Q: What does r²SCAN+rVV10 shifted to the HSE06 gap give for ordered KBr₀.₂Cl₀.₈ (C2/m)?
A: The absorption threshold for vertical transitions at α = 1 μm⁻¹ is 6.23 eV, the computed optical absorption onset relative to Eg is 0.17 eV, the absorption threshold for vertical transitions at α = 10 μm⁻¹ is 7.08 eV, the direct contribution to the absorption coefficient at 589 nm is 0.00 per μm and the theoretical maximum power conversion efficiency of a 0.5 μm thick solar cell from direct absorption is 0.0 %.

Task: estimate the r²SCAN result for SrMg₉In₃ (C2/m).
Answer: zz component of the Sr electric-field-gradient tensor in its principal axis system -2.08 ×10²¹ V/m², Sr-site field-gradient asymmetry parameter 0.18, unsigned quadrupole coupling constant (QCC) of Sr 15.3 MHz and frequency of the uppermost Sr NQR line 2.55 MHz

Task: estimate the r²SCAN+U result for Sr₂FeWO₆ (P1̄).
Answer: largest magnetic moment from the spin density integrated over an atomic sphere 3.48 μB
In the lab, Sr2FeWO6 (P21/c) shows an ordered moment of 3.86 μB (for Fe, 10 K, neutron powder diffraction).

Q: What does r²SCAN+rVV10 give for C₁₈H₆S₃ (P2₁)?
A: The electron occupation of the 2p subshell per carbon atom is 3.0, the electron occupation of the 1s subshell per hydrogen atom is 0.7, the centre of gravity of the occupied H 1s states with respect to the top of the valence band is -6.54 eV, the electron occupation of the 3p subshell per sulfur atom is 4.0 and the centre of gravity of the occupied S 3p states with respect to the top of the valence band is -3.82 eV.

Q: What does r²SCAN give for Ca₂Cu₄InGa₃ (P4̄m2)?
A: The reflectivity (450 nm) is 65 %, the reflectivity (550 nm) is 72 %, the reflectivity (633 nm) is 70 % and the reflectivity (650 nm) is 69 %.

Q: What does r²SCAN give for Ba₂Cd(OH)₆ (P2₁/c)?
A: The zz component of the Ba electric-field-gradient tensor in its principal axis system is -4.11 ×10²¹ V/m², the Ba-site field-gradient asymmetry parameter is 0.89, the unsigned quadrupole coupling constant (QCC) of Ba is 23.5 MHz, the frequency of the uppermost Ba NQR line is 13.2 MHz, the zz component of the Cd electric-field-gradient tensor in its principal axis system is 10.8 ×10²¹ V/m² and the Cd-site field-gradient asymmetry parameter is 0.43.

Task: estimate the r²SCAN+rVV10 result for RbTl₃U₂Se₆ (C2/m).
Answer: energy above hull (E_hull) 40 meV atom⁻¹, crystal binding energy relative to isolated atoms 4.14 eV/atom, density 7.27 g/cm³ and formation enthalpy with spin-orbit coupling -1.094 eV/atom

Q: What does r²SCAN give for TlTaSi₃O₉ (P6̄c2)?
A: The cell volume per atom is 14.2 Å³ per atom.